Calculated properties

crystal, space group, case, functional, result, experiment
NdNi2Sb2, I4/mmm, "(116) surface, no spin", r²SCAN, γ_surf 0.70 J/m2, -
ordered Hf0.5Zr0.5N, P4/mmm, -, r²SCAN, electrical resistivity at 300 K 14.7 μΩ cm, -
Cd1 Lu2 O4, Fd-3m, -, r²SCAN, bulk modulus B 138 GPa, -
ScAsS, P4/nmm, (102) surface, r²SCAN, vacuum work function 4.89 eV, -
La2 O4 Zn1, Pnma, -, DD-r2SCANH with spin-orbit coupling, calculated electronic band gap 5.35 eV, -
BiInS2, P63/mcm, -, GGA-PBEsol, modulus of elasticity in shear 13 GPa; modulus of elasticity in tension 37 GPa, -
calcium-ferrite-type CaGa2O4, Pnma, -, HSE, calculated electronic band gap 5.10 eV, -
NF3, P63mc, -, "a learned potential, harmonic, on a structure that the potential relaxed and DFT didn't", "MLIP-predicted lowest ω_opt(Γ) (< 0 if imaginary) 6 cm^-1; highest Γ-point phonon frequency without LO-TO splitting (machine-learning potential) 1053 cm^-1; MLIP-predicted frequency of the softest cell-doubling mode (negative for an unstable mode) 20 cm^-1; most negative phonon frequency (MLIP, 0 if no imaginary modes) 0 cm^-1; highest phonon frequency from a machine-learned interatomic potential 1054 cm^-1; MLIP-predicted mean phonon wavenumber 405 cm^-1", -
Ba6 In2 Ni1, P-62m, -, GGA-PBEsol, modulus of elasticity in shear 4 GPa; modulus of elasticity in tension 12 GPa, -
2H-VTe2(0001) surface, P6_3/mmc, -, r2SCAN+D4, ionization energy 5.31 eV, -
Cu1 O3 Sm1, Pnma, -, r2SCAN+U, modulus of elasticity in shear 62 GPa; modulus of elasticity in tension 160 GPa, -
Al1 Cs1 O2, Fd-3m, temperature: 300, Boltzmann equation in r2SCAN, "Tr(κL)/3 (r2SCAN, T = 300 K) 4.94 W/m-K; 300 K lattice thermal conductivity (LTC) in the lowest-κ direction from r2SCAN Boltzmann transport calculations 4.94 W/m-K; κL anisotropy (max/min) at room temperature from the r²SCAN phonon BTE 1.00; average phonon linewidth-to-frequency ratio at room temperature from the Boltzmann transport equation with r2SCAN 5.10 %; Wigner coherence term as a fraction of the total lattice thermal conductivity at room temperature (r2SCAN, Boltzmann transport) 18.46 %", -
B2 Ba1 C16, C2/m, -, r²SCAN, modulus of elasticity in shear 70 GPa; modulus of elasticity in tension 168 GPa, -
Al1 Rh1 Ru1 Ti1, F-43m, -, r²SCAN, bulk modulus B 227 GPa, -
Cd1 Hg1 In1 Na1 Te4, I-4, temperature: 300, "Boltzmann equation in PET-MAD, on a structure that the potential relaxed and DFT didn't", "off-diagonal share of the lattice thermal conductivity at room temperature in an MLIP-based BTE calculation 8.25 %; four-phonon scattering fraction for heat-carrying phonons at room temperature (BTE, MLIP) 26.8 %; cutoff MFP giving half of the total lattice thermal conductivity at room temperature by the BTE with a machine-learned force field 30.4 nm; lattice thermal conductivity along the a axis at room temperature from the Boltzmann transport equation with a machine learning interatomic potential 0.90 W/m-K; κ_lat along the b axis at room temperature from the phonon Boltzmann equation with a machine-learned potential 0.90 W/m-K; c-axis lattice thermal conductivity at room temperature from the Boltzmann transport equation with a machine-learned potential 0.70 W/m-K", -
Bi1 Mg1 Pt1, F-43m, -, r²SCAN, bulk modulus B 92 GPa, -
Cr1 Ge1 Nd1 O5(111) surface, Pbam, -, r²SCAN, γ_surf 1.60 J/m2, -
Hf1 O4 Si1, I4_1/amd, -, "r2SCAN, quasi-harmonic to first order", average linear CTE at room temperature (r2SCAN) 2.8 ppm/K; linear thermal expansivity α averaged from 300 K to 1000 K using the r2SCAN meta-GGA 3.9 ppm/K; average Grüneisen parameter at room temperature (r2SCAN) 0.76; constant-volume thermal pressure coefficient at room temperature from the r2SCAN functional 1.93 MPa/K, "linear thermal expansion coefficient = 3.6 10⁻⁶/K (298 to 1573 K, XRD)"
As1 Bi2 S2, C2/m, -, r2SCAN+rVV10, heat of formation -0.30 eV/atom, -
Br1 F3 O4 Sb4, P-1, -, r2SCAN+rVV10, total magnetic moment per atom 0.00 Bohr magnetons per atom, -
TaSi2, I4/mmm, -, GGA-PBEsol, D_calc 9.12 g/cm3; ΔE vs. competing phases 73 meV per atom; Fermi-level density of states 0.28 per eV per atom, "TaSi2 (P6222): density = 9.1 g/cm³ (ceramic, 298 K)"
Hf1 Se4 Sr2, Pbam, "temperature: 900, bands: hse06, carriers: electrons, doping: 19", perturbation theory (r2SCAN), ε∞ used in AMSET 6.3, -
O4 Pb1 Te1, P2_1/c, -, r²SCAN, calculated electronic band gap 2.41 eV, -
ordered In0.5Ga0.5As0.5P0.5, Pmm2, -, r²SCAN, total magnetic moment per atom 0.00 Bohr magnetons per atom, -